Computed values

r²SCAN+rVV10 predicts that hexagonal ScY2AlO6 (space group P-6m2, hexagonal) has a volume of 12.6 A^3/atom.
LAK predicts that hexagonal palladium monoantimonide (space group P63/mmc, hexagonal) (initialized in the wurtzite phase) has a volume of 26.7 A^3/atom.
PET-OMAD-S (machine-learned potential) predicts that trigonal trimagnesium diarsenide has a volume of 21.0 A^3/atom. In the lab, Mg3As2 (Pn-3m) shows a volume of 22.70 Å³/atom (diffraction).
PET-OMAD-S (machine-learned potential) predicts that tetragonal Pb2NbSnO6 (space group P4/mmm, tetragonal) has a volume of 13.5 A^3/atom.
revPBE gives cubic MnZn (space group Pm-3m, cubic) (remark: not the ground state) a volume of 14.2 A^3/atom. When it is measured, the volume is 14.47 Å³/atom (diffraction).
r²SCAN gives CsRb3Au4 (space group Im-3m) a volume of 35.8 A^3/atom.
LDA predicts that hexagonal SnReS4 (space group P-6m2, hexagonal) has a volume of 18.9 A^3/atom.
GGA-PBE gives trigonal PbSiC2 (space group P3m1, trigonal) a volume of 14.4 A^3/atom.
GGA-PBE predicts that Ba2TiPbO6 (space group Fm-3m) has a volume of 14.6 A^3/atom.
GGA-PBE predicts that tetragonal CaAgCoAs2 (space group I-4m2, tetragonal) has a volume of 19.1 A^3/atom.
GGA-PBEsol gives Cs2LiBiBr6 (space group Fm-3m) a volume of 33.8 A^3/atom.
PET-MAD-S 1.6+D3(BJ) (machine-learned potential) predicts that hexagonal KSrCO3F (space group P-6m2, hexagonal) (uniaxial strain ε = +1.5% along [0001]) has a volume of 15.9 A^3/atom. As measured, unstrained KSrCO3F (P-6m2) has a volume of 16.07 Å³/atom (293 K, diffraction).
GGA-PBEsol predicts that rhombohedral Lu4ScGaAl2O12 (space group R3, rhombohedral) (uniaxial strain ε = +2.4% along [1-100]) has a volume of 11.5 A^3/atom.
PET-OMat-S (machine-learned potential) gives rhombohedral CdCo2SnO6 (space group R3, rhombohedral) a volume of 10.9 A^3/atom.
GGA-PBE gives orthorhombic In3AlAs4 (space group Amm2, orthorhombic) a volume of 28.0 A^3/atom.
GGA-PBEsol predicts that B2 cobalt monoaluminide has a volume of 11.2 A^3/atom.
PET-OMat-S+D3(BJ) (machine-learned potential) gives cubic Na3BiSe3 (space group P213, cubic) a volume of 24.2 A^3/atom.
MACE-MPA-0 (machine-learned potential) predicts that tetragonal cuprous mercuric iodide (under biaxial strain of +1.2% in the (100) plane) has a volume of 35.8 A^3/atom. Measurements on unstrained Cu2HgI4 (I-42m) find a volume of 32.45 Å³/atom (diffraction).
GFN1-xTB (tight binding) gives zinc-blende gallium mononitride (space group F-43m, cubic) (uniaxial strain ε = +1.6% along [001]) a volume of 13.0 A^3/atom. Experiment gives unstrained GaN (P63mc) a volume of 11.52 Å³/atom (diffraction).
GGA-PBEsol gives trigonal InAl3N4 (space group P3m1, trigonal) (under biaxial strain of +1% in the (0001) plane) a volume of 11.8 A^3/atom.
PBEsol+D3(BJ) gives GaAlP2 (space group P3m1) a volume of 20.1 A^3/atom.
MACE-MPA-0 (machine-learned potential) predicts that hexagonal zirconium monotelluride (space group P-6m2, hexagonal) has a volume of 23.4 A^3/atom. Experimentally, it has a volume of 23.68 Å³/atom (diffraction).
PET-OMAD-S (machine-learned potential) gives tetragonal NaCuSc2Te4 (space group P4/mmm, tetragonal) a volume of 24.7 A^3/atom.
GGA-PBE predicts that pyrochlore Lu2Hf2O7 (space group Fd-3m) has a volume of 12.7 A^3/atom.
LDA gives δ1-molybdenum mononitride a volume of 9.8 A^3/atom. As measured, MoN (P63mc) has a volume of 10.01 Å³/atom (diffraction).
r²SCAN predicts that AuCu4In3 (space group P-6m2) has a volume of 17.6 A^3/atom.
MACE-MPA-0 (machine-learned potential) predicts that monoclinic FeCrSiGe (space group P21, monoclinic) (under biaxial strain of +1% in the (100) plane) has a volume of 12.6 A^3/atom.
GGA-PBE predicts that TiMoRuAu (space group F-43m) (at 2 GPa) has a volume of 15.9 A^3/atom.
PET-OMat-S (machine-learned potential) predicts that trigonal SnGe (space group P3m1, trigonal) (under biaxial strain of +2.4% in the (0001) plane) has a volume of 31.4 A^3/atom.
GGA-PBEsol gives monoclinic In5Sn (space group C2/m, monoclinic) (under biaxial strain of -0.75% in the (010) plane) a volume of 25.6 A^3/atom.
SevenNet-0 (machine-learned potential) predicts that FeCo2 (space group C2/m) (-1.5% uniaxial strain along [001]) has a volume of 11.1 A^3/atom.
GGA-PBEsol gives orthorhombic PtAuAg2Zn4 (space group Pmmm, orthorhombic) a volume of 14.9 A^3/atom.